{"formula": "Ag1 Cu1 Ti4", "sg": "P4/mmm", "case": "on the lattice of Ti4AuAg", "xc": "DFT (r2SCAN)", "electrical resistivity at 300 K [μΩ·cm]": 48}
{"formula": "O4 Sn1 Sr2", "sg": "Cmce", "case": "-3% biaxial strain in the (100) plane", "xc": "DFT (PBEsol)", "computed lowest direct bandgap [eV]": 3.451, "measured": "unstrained O4 Sn1 Sr2 (Cmce): optical gap = 4.6 eV (roughly, at an unstated temperature, by optical absorption)"}